First-principles data

InCN2 (space group P6_3/mmc, hexagonal)
functional: PET-OMAD-S (machine-learned potential)
volume: 14.3 A^3/atom

10H-zinc sulphide, +1.6% biaxial strain in the (10-10) plane
functional: Stillinger-Weber (force field)
volume: 20.0 A^3/atom
measured: unstrained ZnS (10-layer polytype, P63mc): volume 19.76 Å³/atom (diffraction)

Cs2YAsSe (space group P-6m2), -1% biaxial strain in the (0001) plane
functional: SevenNet-l3i5+D3(BJ) (machine-learned potential)
volume: 43.5 A^3/atom

MnCuSrAs2 (space group I-4m2, tetragonal)
functional: r²SCAN
volume: 20.6 A^3/atom

ordered In0.75Ga0.25N (space group P3m1, trigonal), +2.4% biaxial strain in the (10-10) plane
functional: GFN1-xTB (tight binding)
volume: 16.6 A^3/atom

CoZrHfP (space group Pm, monoclinic)
functional: MACE-MPA-0 (machine-learned potential)
volume: 16.3 A^3/atom

lutetium tantalate (space group P-4m2, tetragonal), at 3 GPa
functional: PET-OMat-S (machine-learned potential)
volume: 11.1 A^3/atom
measured: LuTaO4 (P2/c) at ambient pressure: volume 11.92 Å³/atom (diffraction)

ZrSiO4 (space group P2/c)
functional: PBE
volume: 11.5 A^3/atom
measured: ZrSiO4 (I41/amd): volume 10.95 Å³/atom (diffraction)

Ga3PAs2 (space group P3m1, trigonal), P3m1 order with 33% unlike pairs
functional: LDA
volume: 21.5 A^3/atom

wurtzite CdTe (space group P63mc)
functional: PET-MAD-S 1.6 (machine-learned potential)
volume: 35.2 A^3/atom
measured: CdTe (F-43m): volume 34.01 Å³/atom (diffraction)

ordered Ga1.5Sc0.5BN3 (space group P3m1, trigonal)
functional: rev-vdW-DF2
volume: 10.7 A^3/atom

BiGaNi3 (space group P-6m2, hexagonal)
functional: MACE-MPA-0 (machine-learned potential)
volume: 15.8 A^3/atom